According to DFT (PBEsol), C15 GdIr₂ has a spin contribution to the Gd magnetic moment of 6.97 μB.
According to HSE06+D3, Cd12Ge17B8O58 [P-4] has a calculated smallest direct gap of 4.12 eV.
According to vdW-DF3-opt2, 1T-vanadium(II) chloride has a mean atomic volume of 20.1 A^3/atom.
At the HSE06, corrected for spin-orbit coupling level, Na₂CdSnS₄ [C2] shows a calculated band-gap energy of 3.06 eV.
According to revTPSS, Pt₂B [P6₃/mmc] has a magnetic moment of 0.00 μ_B/atom.
According to optB88-vdW, NiAs-type PtSn has a mean atomic volume of 20.9 A^3/atom. As measured, it has a volume of 19.81 Å³/atom (diffraction).
At the HSEsol level, hexagonal cerium(III) oxide shows an E_f of -3.64 eV per atom. When Ce2O3 (P-3m1) is measured, the formation enthalpy is -1800 kJ/mol (powder, 298.15 K, combustion calorimetry).
According to PBE0, geversite (platinum diantimonide) has a bulk modulus K of 127 GPa.